## In3Al2P2Sb3 (R3m), +1.2% uniaxial strain along [1-100]
r2SCAN results
cell volume per atom: 29.2 Å³ per atom

## SrRu2Se6 (P-31m)
SOGGA11 results
cell volume per atom: 22.2 Å³ per atom

## orthorhombic Co<sub>2</sub>Ni<sub>3</sub>W<sub>2</sub> (Cmmm, orthorhombic), spin spiral, turn angle 120°
r2SCAN results
calculated electronic band gap: 0.00 eV

## K2BaPtO4 (I-4m2), -2% biaxial strain in the (001) plane
PBEsol results
cell volume per atom: 16.6 Å³ per atom

## Gd3Pt2AuIn3 (P-62m)
PBEsol+SOC results
calculated electronic band gap: 0.00 eV

## monoclinic Se<sub>8</sub>Sn<sub>3</sub>W (P2/m, monoclinic)
LDA results
D(E) averaged from about 0.4 eV below to about 0.4 eV above E<sub>F</sub>: 0.325 states/eV per atom

## tetragonal Cu<sub>2</sub>PtSc<sub>2</sub> (I4/mmm, tetragonal)
PET-MAD-S 1.6 (machine-learned potential) results
remark: without LO-TO splitting
top zone-centre optical mode: 269 1/cm

## rhombohedral Cd<sub>3</sub>HgS<sub>3</sub>Te (R3m, rhombohedral)
r2SCAN results
cell volume per atom: 27.8 Å³ per atom

## Mn2CuGa (P4/mmm)
r2SCAN results
D(E) averaged from about 0.2 eV below to about 0.2 eV above E<sub>F</sub>: 0.471 states/eV per atom
average electron speed at the Fermi level: 5.470 10⁵ m/s
spin polarization near the Fermi level: -21.53 %
highest spin moment of any atom: 3.686 μB

## LiNbS3 (R-3)
PBEsol results
theoretical density: 3.446 g/cm^3
nearest-neighbor distance averaged over all atoms: 2.368 Å
unit cell dimension a: 6.144 Å
unit-cell edge length c: 17.34 Å
mean distance d<sub>avg</sub> of the 4 nearest atoms from the S site: 2.499 Å

## Mn3In2Si (Cmmm)
OFR2 results
remark: doubtful: the cells may differ in a second way, such as a distortion that only some of them made, so their differences needn't come from the stated change
magnetic moment: 1.43 μB per atom

## WPd2Pt (I4/mmm), +4.5% biaxial strain in the (001) plane, other dimensions held
MACE-MPA-0 (machine-learned potential) results
energy difference ΔE with respect to the unstrained lattice: 89.63 meV atom⁻¹
average in-plane normal stress (+ tensile, − compressive): 18.48 GPa

## LaLuNi4Ga2 (P-6m2)
PET-OMat-S (machine-learned potential) results
E<sub>form</sub>: -0.54 eV/atom

## hexagonal AuNi<sub>3</sub>Sn<sub>2</sub> (P6<sub>3</sub>/mmc, hexagonal), +1.5% (0001) biaxial strain, out-of-plane dimension fixed
MACE-MPA-0 (machine-learned potential) results
energy difference ΔE with respect to the unstrained lattice: 6.241 meV atom⁻¹
average in-plane normal stress (+ tensile, − compressive): 3.763 GPa

## monoclinic Bi<sub>2</sub>OS<sub>2</sub> (P2<sub>1</sub>/c, monoclinic)
HSE06 results
calculated electronic band gap: 2.30 eV
lab value: Bi2OS2 (tetragonal layered, CeOBiS2 type, P4/nmm): band gap 0.99 eV (powder, diffuse reflectance)

## orthorhombic AuEu (Cmcm, orthorhombic)
r2SCAN results
remark: doubtful: it includes the strain energy of another functional's geometry
E<sub>form</sub>: -0.89 eV/atom